| crystal | symmetry | system | experimental value | method | remark | result |
|---|---|---|---|---|---|---|
| tetragonal Hf1 Ru2 Ti2 V2 Zr1 | P$\bar{4}$m2, no. 115 | - | - | HSEsol | - | mean atomic volume 16.1 Å^3/atom |
| trigonal Al2 Ca2 Te5 | P$\bar{3}$m1, no. 164 | +0.8% biaxial strain in the (0001) plane | - | HSE03 | - | theoretical electronic band gap 0.83 eV |
| orthorhombic F5 Sc1 Sr1 | Immm, no. 71 | - | - | TPSS | - | theoretical direct band gap 6.750 eV |
| orthorhombic Co1 Ni4 Pd1 | Pmmm, no. 47 | - | - | GAM | - | density of states within about 0.2 eV of the Fermi energy 1.503 states/eV per atom; spin polarization near the Fermi level -80.54 %; largest atomic spin magnetic moment 2.001 μB; E$_{MCA}$ (positive: easy axis, negative: easy plane) 0.063 meV atom⁻¹; magnetocrystalline anisotropy constant K (K > 0 for an easy axis) 0.850 MJ/m³; m$_{L}$ (most magnetic element) 0.102 μB |
| orthorhombic As3 Bi2 Ga1 In4 | Imm2, no. 44 | - | - | DFT-LDA | - | density of states within about 0.2 eV of the Fermi energy 0.494 states/eV per atom |
| FrMnSb | P4/nmm | - | - | GGA-PBEsol | - | bulk modulus K 15 GPa |
| monoclinic C$_{9}$H$_{3}$I$_{2}$NO$_{2}$S | C2/c, no. 15 | - | - | HSE06+D3(BJ) | - | theoretical electronic band gap 3.56 eV |
| tetragonal Cd1 Te2 Zn1 | P$\bar{4}$m2, no. 115 | - | - | MACE-MPA-0 (machine-learned potential) | - | elastic tensor component C$_{44}$ 21.57 GPa; Hill-averaged Poisson ratio 0.328; polycrystalline longitudinal sound velocity 3.334 km s⁻¹; isotropic aggregate V$_{S}$ 1.688 km s⁻¹; Debye temperature from elastic constants 175.4 K |
| Ta | Pm-3n | - | Ta (P-421m): volume = 18.41 Å³/atom (diffraction) | GGA-PBEsol | - | mean atomic volume 18.1 Å^3/atom |
| monoclinic C4 Ti2 V1 Zr1 | C2/m, no. 12 | -3.6% biaxial strain in the (001) plane | - | r²SCAN | - | strain energy per atom 53.51 meV atom⁻¹; mean biaxial stress (tension positive) -23.50 GPa |
| cubic Rh1 Zn7 | Fm$\bar{3}$m, no. 225 | - | - | MACE-MPA-0 (machine-learned potential) | - | polycrystalline longitudinal sound velocity 4.155 km s⁻¹; isotropic aggregate V$_{S}$ 2.050 km s⁻¹; Debye temperature from elastic constants 281.9 K |
| Cs2TaBr6 | Fm-3m | - | - | SCAN | - | density of states within about 0.2 eV of the Fermi energy 1.167 states/eV per atom |
| orthorhombic Ga1 Pt3 Y4 | Pmm2, no. 25 | -1% biaxial strain in the (001) plane | - | r²SCAN | - | mean atomic volume 22.3 Å^3/atom |
| rhombohedral Ga1 Mn2 S8 Ti3 | R$\bar{3}$m, no. 166 | on the lattice of Mn2Cr3GaS8 | - | GGA-PBEsol | - | magnetization M 0.58 μB per atom |
| Co2Ni3 | Immm | - | - | r²SCAN | doubtful: it includes the strain energy of another functional's geometry | formation energy per atom -0.02 eV/atom |
| rhombohedral Co3 Sn2 Ti2 | R3m, no. 160 | - | - | r²SCAN | - | density of states within about 0.2 eV of the Fermi energy 0.501 states/eV per atom; spin polarization near the Fermi level 92.13 %; largest atomic spin magnetic moment 1.106 μB |